Computed values

Q: What does PBEsol give for the (11-20) facet of Mg2PCl (space group No. 156) (7.9 Å film)?
A: The electron affinity is 3.55 eV.

Q: What does PBEsol give for the (1 1 0) facet of anatase-type tin(IV) oxide (7.1 Å film)?
A: The electron affinity is 5.22 eV.
Experimentally, SnO2 (P42/mnm) has an electron affinity of 4.8 eV.

Task: estimate the LDA result for a free-standing 2D crystal of 3R-gallium monoselenide (1 layer).
Answer: electron affinity 3.86 eV
When GaSe (phase not stated) is measured, the electron affinity is 3.35 eV.

Task: estimate the r²SCAN+D3(BJ)-ATM result for the (11-20) facet of ordered GaAs0.5Sb0.5 (space group No. 156) (8.4 Å film).
Answer: electron affinity 3.82 eV

Task: estimate the HSEsol result for the (0 1 0) facet of hafnium(IV) oxide (HfO2) (space group No. 18) (5.1 Å film).
Answer: electron affinity 1.60 eV
In the lab, HfO2 (phase not stated) shows an electron affinity of 2.7 eV.

Task: estimate the r²SCAN result for the (10-10) facet of PbCdSSe (space group No. 186) (7.1 Å film).
Answer: electron affinity 3.55 eV

Task: estimate the r²SCAN result for the (11-20) facet of InAl2N3 (space group No. 156) (4.9 Å film).
Answer: electron affinity 4.00 eV

Q: What does PBE0@PBE give for a free-standing 2D crystal of Ga6SeS5 (space group No. 8) (2 layers) (remark: doubtful)?
A: The electron affinity is 3.38 eV.

Q: What does LDA+U give for the (100) surface of Sr2ZrTiO6 (space group I4/m) (11.1 Å film)?
A: The electron affinity is 2.85 eV.

Task: estimate the PBE result for the (010) surface of Ge5Si3C2 (space group Cm) (3.7 Å film).
Answer: electron affinity 4.30 eV

Task: estimate the PBE result for the (100) surface of TaNbO5 (space group Pmn21) (3.8 Å film).
Answer: electron affinity 3.84 eV

Task: estimate the vdW-DF2 result for the (0 0 1) facet of rock-salt scandium(III) nitride (11.2 Å film).
Answer: electron affinity 3.58 eV

Q: What does HSEsol give for a free-standing 2D crystal of ZrSn2S6?
A: The electron affinity is 5.55 eV.

Task: estimate the LDA result for the (11-20) facet of SnGe2SeTe2 (space group No. 156) (8.3 Å film).
Answer: electron affinity 4.31 eV

Q: What does PBE give for the (10-10) facet of NaSrP (space group No. 189) (20.0 Å film)?
A: The electron affinity is 2.07 eV.

Task: estimate the r²SCAN+rVV10 result for a sheet of monoclinic InSe (space group C2/m) (3 layers).
Answer: electron affinity 3.96 eV
Measurements on InSe (layered, R3m) find an electron affinity of 4.45 eV (few layers).

Q: What does PBE+D3(BJ) give for a sheet of AlCl3 (space group C2/m) (2 layers)?
A: The electron affinity is 2.50 eV.

Task: estimate the PBE result for the (11-20) facet of GaAl2Sb3 (space group No. 156) (4.4 Å film).
Answer: electron affinity 3.73 eV

Task: estimate the PBE result for a free-standing 2D crystal of Sr2PbSn3O6 (remark: doubtful).
Answer: electron affinity 0.99 eV

Q: What does PBE give for a thin film exposing the (110) face of indium monoarsenide (InAs) (about 11 Å thick, with Sb for the outermost As)?
A: The electron affinity is 4.00 eV.

Task: estimate the RPBE result for the (10-10) facet of MgLiP (space group No. 189) (5.7 Å film).
Answer: electron affinity 3.39 eV

Task: estimate the r²SCAN+rVV10 result for a free-standing 2D crystal of r-boron nitride (1 layer).
Answer: electron affinity 0.86 eV
When BN (cubic, F-43m) is measured, the electron affinity is -0.3 eV.

Task: estimate the PBE0@PBE result for a sheet of MoSeTe (space group P-3m1) (1 layer) (remark: doubtful).
Answer: electron affinity 3.50 eV

Q: What does PBE+D3(BJ) give for the (11-20) surface of LiCl (space group P63mc) (9.8 Å film)?
A: The electron affinity is 1.70 eV.

Task: estimate the RPBE result for the (0 0 1) facet of TiGe2O6 (space group No. 5) (5.8 Å film).
Answer: electron affinity 4.65 eV

Task: estimate the revPBE+D3 result for the (11-20) facet of caesium hexafluoroantimonate (CsSbF6) (space group No. 148) (4.1 Å film).
Answer: electron affinity 4.22 eV

Task: estimate the LDA result for the (1 1 1) facet of cubic disilver oxide (space group No. 224) (8.2 Å film).
Answer: electron affinity 4.91 eV

Q: What does PBE+D3(BJ) give for the (1 0 0) facet of Ga3AsSb2 (space group No. 119) (4.2 Å film)?
A: The electron affinity is 3.95 eV.

Task: estimate the HSEsol result for a free-standing 2D crystal of W2MoS5Se (space group No. 8) (2 layers) (remark: doubtful).
Answer: electron affinity 4.26 eV

Task: estimate the HSEsol result for the (1 0 0) facet of Ag2HgSiTe4 (space group No. 121) (15.7 Å film).
Answer: electron affinity 4.71 eV

Q: What does PBEsol0 give for the (11-20) facet of ordered Cd0.5Zn0.5O (space group No. 156) (13.5 Å film)?
A: The electron affinity is 4.43 eV.

Q: What does PBEsol give for the (1 0 0) facet of InGa2N3 (space group No. 36) (14.9 Å film)?
A: The electron affinity is 4.94 eV.